Simulation summary

Calculations on the (100) surface plane of BeCdSe2 (beryllium cadmium selenide) (Pna21, No. 33) (16.8 Å film) with DFT (PBEsol) yield an ionization energy of 5.9 eV. With HISS, we obtain for Sc2V2O7 (C2/m) a total magnetic moment per atom of 0.2 μ_B/atom. With DFT (PBEsol), we obtain for a neutral W vacancy in Ta2WMo (F-43m) (32-atom cell) a near-Fermi-level density of states (DOS, window half-width ≈ 0.4 eV) of 0.798 states/eV per atom. Calculations on a Ni atom occupying a Cr lattice site (Ni(Cr)) in MgCr2O4 (magnesium chromium oxide) (I41/amd, No. 141) (1 in 8) with revTPSS (remark: doubtful: the moment doesn't fit the electron count, so bands are partly filled on this k-mesh) yield a theoretical largest eigenvalue gap in the neighborhood of the Fermi level of 1.041 eV and a theoretical gap between the highest occupied and lowest unoccupied levels of 0.000 eV. In experiments on MgCr2O4 (Fd-3m), the optical gap is 1.95 eV (nanostructure, diffuse reflectance). With DFT (r2SCAN), we obtain for the (110) surface of Sc3Ir2Zn (P4/mmm) (4.5 Å film) (remark: doubtful) a near-Fermi-level density of states (DOS, window half-width ≈ 0.2 eV) of 0.514 states/eV per atom. Calculations on a (11-20)-oriented intermetallic BaPtZnIn surface (R3m, No. 160) (9.0 Å film) with r²SCAN+SOC yield an E_surf of 0.7 J m⁻². Calculations on an ultrathin sheet of Mg2VBr6 (magnesium vanadium bromide) (C2/m, No. 12) (1 layer) with PET-OMat-S+D3(BJ) (machine-learned potential) yield a cleavage energy of 0.2 J m⁻². Calculations on a neutral Be-on-Zn antisite (site 1 of 4) in Be2Zn4SSe5 (P3m1) (48-atom cell, from the pure elements) with hybrid DFT (HSE06) yield an energy of formation of -0.1 eV. Calculations on the (001) surface of CdTe (Pnma) (7.7 Å film) with DFT (PBEsol) (remark: doubtful: the cells may differ in a second way, such as a distortion that only some of them made, so their differences needn't come from the stated change) yield an electron affinity of 4.0 eV. Experimentally, CdTe (zinc blende, F-43m) has an electron affinity of 4.3 eV. With hybrid DFT (HSE06), we obtain for the (100) surface plane of CaCoMnGe2 (calcium cobalt manganese germanide) (I-4m2, No. 119) (3.9 Å film) (remark: doubtful) a WF of 3.5 eV. Calculations on TaRhP (Pnma) with rev-vdW-DF2 yield a near-Fermi-level density of states (DOS, window half-width ≈ 0.4 eV) of 0.580 states/eV per atom. Calculations on C3Cu2S3 (P-1, No. 2) with HSE12s yield a near-Fermi-level density of states (DOS, window half-width ≈ 0.4 eV) of 0.126 states/eV per atom. With DFT (r2SCAN), we obtain for the (100) surface plane of CaRh2GaSi (calcium rhodium gallium silicide) (P4/nmm, No. 129) (4.1 Å film) a theoretical VBM–CBM gap of 0.0 eV. With r²SCAN0, we obtain for a neutral F interstitial (F(i)) in CGe6Si7 (R3, No. 146) (28-atom cell) a theoretical gap between the highest occupied and lowest unoccupied levels of 0.000 eV. With PBEsol+U, we obtain for an In atom occupying a Cu lattice site (In(Cu)) in triclinic CuO4W (1 in 4) (remark: not the ground state; doubtful) a theoretical largest eigenvalue gap in the neighborhood of the Fermi level of 0.971 eV. As measured, undoped CuO4W (triclinic, wolframite-related, P-1) has a band gap of 2.3 eV (300 K, optical absorption). Calculations on a Bi atom occupying a Se lattice site (Bi(Se)) (site 4 of 4) in Pt3SSe4Te (P3m1, No. 156) (1 in 16) with DFT (r2SCAN) yield a near-Fermi-level density of states (DOS, window half-width ≈ 0.4 eV) of 0.254 states/eV per atom. With DFT (PBEsol), we obtain for N2OZr8 (C2/m, No. 12) a formation energy of -1.3 eV atom⁻¹. With HSEsol, we obtain for a neutral vacancy on the vanadium sublattice (v(V)) (site 1 of 4) in V8GaC4 (vanadium gallium carbide) (P-1, No. 2) (26-atom cell) a near-Fermi-level density of states (DOS, window half-width ≈ 0.4 eV) of 0.462 states/eV per atom. Calculations on a P atom occupying an O lattice site (P(O)) (site 2 of 2) in Ba3Fe2O5Te (P4/mmm, No. 123) (1 in 15) with DFT (r2SCAN) (remark: not the ground state) yield a net magnetic moment of the simulation cell (spin only) of 28.55 Bohr magnetons and a highest spin magnetic moment among all atomic sites of 3.890 Bohr magnetons. Calculations on ZrMoWO8 (zirconium molybdenum tungsten oxide) (Cm, No. 8) with DFT (PBEsol) (remark: doubtful) yield a harmonic mean of the directional hole effective masses of 1.967 m₀. With PET-OMat-S (machine-learned potential), we obtain for Si4C3Sn (R3m) a wavenumber of the lowest-lying optical phonon at the Brillouin zone centre (negative if imaginary) of 105.3 1/cm. With PET-OMAD-S (machine-learned potential), we obtain for CdHg4S3Se2 (C2, No. 5) an incompressibility of 55 GPa. With DFT (PBEsol), we obtain for Ba substituting for Sr in Sr2TiRuO6 (Fm-3m) (1 in 8) (remark: doubtful) a near-Fermi-level density of states (DOS, window half-width ≈ 0.4 eV) of 0.302 states/eV per atom. Calculations on a P atom occupying a Te lattice site (P(Te)) (next to 1 Cd and 3 Zn) in CdSeTeZn (Pm, No. 6) (1 in 8) with hybrid DFT (HSE06) (remark: doubtful: it includes the strain energy of another functional's geometry) yield a substitutional energy of 2.0 eV. With hybrid DFT (HSE06), we obtain for a (010)-oriented AgAs3Ge2 surface (Cc, No. 9) (12.2 Å film) a theoretical lowest direct band-gap energy E_dir of 0.421 eV. With HLE16, we obtain for the (010) surface plane of K2BeO2 (potassium beryllium oxide) (P21/c, No. 14) (8.6 Å film) an ionization energy of 4.2 eV. With DFT (LDA), we obtain for a (110)-oriented intermetallic RhPdZnGa surface (P4mm, No. 99) (8.6 Å film) a near-Fermi-level density of states (DOS, window half-width ≈ 0.2 eV) of 0.361 states/eV per atom. Calculations on intermetallic TiTaCo2 (P4/mmm, No. 123) with DFT (LDA) yield a near-Fermi-level density of states (DOS, window half-width ≈ 0.2 eV) of 0.774 states/eV per atom and an average Fermi velocity of 3.086 10⁵ m/s. Calculations on a neutral Tl vacancy in Tl2Fe3S4 (C2/m) (36-atom cell) with DFT (LDA) yield a near-Fermi-level density of states (DOS, window half-width ≈ 0.4 eV) of 1.011 states/eV per atom, a spin polarisation in the vicinity of the Fermi level of -3.43 %, a net magnetic moment of the simulation cell (spin only) of 26.66 Bohr magnetons and a highest spin magnetic moment among all atomic sites of 2.208 Bohr magnetons. With DFT (PBEsol), we obtain for intermetallic Ta2MoCo (P4/mmm, No. 123) a Debye temperature from elastic constants of 319.3 K. With N12, we obtain for a Mn atom occupying a Cu lattice site (Mn(Cu)) in intermetallic AgCuAl6 (Fm-3m, No. 225) (1 in 4) (remark: doubtful) a spin polarisation in the vicinity of the Fermi level of -4.87 %. With DFT (LDA), we obtain for an As atom occupying a Te lattice site (As(Te)) in ordered GeSe0.5Te0.5 (R3m, No. 160) (1 in 7) (remark: doubtful: it relaxed to a cell whose proportions differ from the given one's by over 8%) a theoretical largest eigenvalue gap in the neighborhood of the Fermi level of 0.388 eV and a theoretical gap between the highest occupied and lowest unoccupied levels of 0.000 eV.